Calculated properties

crystal; space group; system; theory; remark; result; experiment
PbSe; I4/mmm; -; HSE12; -; "theoretical lowest direct bandgap 1.897 eV; median of the energy distribution of optical transitions 3.674 eV"; PbSe (rocksalt, Fm-3m): smallest direct gap = 0.29 eV (300 K)
calcium manganese oxide CaMn₂O₅; Pmmn; lattice fixed to that of CaV₂O₅; PBEsol; -; theoretical band gap 0.00 eV; -
bismuth tribromide (BiBr₃); P2₁/c; +1% uniaxial deformation along [010]; rev-vdW-DF2; -; "lattice constant a 6.826 Å; b-axis length 12.52 Å; unit-cell parameter c 7.120 Å; crystal density 5.216 g/cc; ⟨dNN⟩ 2.893 Å; shortest Bi–X distance (X in the first shell) 2.891 Å"; -
yttrium copper oxide Y₂CuO₄; I4/mmm; lattice fixed to that of Ce₂CuO₄; r2SCAN; -; "C33 209.6 GPa; C44 13.16 GPa; Poisson's ratio (Hill) 0.316"; -
LaLuO3; P3m1; -; PBEsol+D3(BJ); -; theoretical band gap 4.01 eV; LaLuO3 (Pnma): optical gap = 5.6 eV (at an unstated temperature, on a single crystal)
Y2C3N6; C2/m; +1% uniaxial strain along [010]; PBEsol; doubtful; direction-averaged hole mass mh (harmonic mean) 1.469 m0; -
erbium iridium silicide ErIrSi₃; I4mm; +0.8% uniaxial deformation along [001]; PBEsol+SOC; -; "density of states within about 0.2 eV of the Fermi energy 1.350 states/eV per atom; maximum atom-resolved spin moment 2.351 μ_B; largest orbital moment magnitude on any atom 3.593 μ_B"; -
ordered Sr₀.₂₅Ca₀.₇₅O₃; C2; -; r2SCAN0; -; "theoretical lowest direct bandgap 5.756 eV; median of the energy distribution of optical transitions 13.76 eV"; -
ruthenium aluminum gallium boride Ru₆Al₂GaB₆; C2/m; -; SOGGA; -; density of states within about 0.4 eV of the Fermi energy 0.326 states/eV per atom; -
Ni3Co4Ga; P4/mmm; -; MACE-MPA-0 (machine-learned potential); -; "C44 115.7 GPa; Poisson's ratio (Hill) 0.305; longitudinal acoustic velocity (polycrystalline average) 5.844 km s⁻¹; shear sound speed (polycrystalline) 3.097 km s⁻¹; ΘD (elastic) 459.6 K"; -
Sc-Ru-Ni compound Sc₂RuNi; Fm3̄m; -; rSCAN; doubtful: it includes the strain energy of another functional's geometry; E_form -0.59 eV/atom; -
C₆H₆S₆; P2₁/c; pressure: 1.5 GPa; HSE06+D3; -; theoretical band gap 3.42 eV; -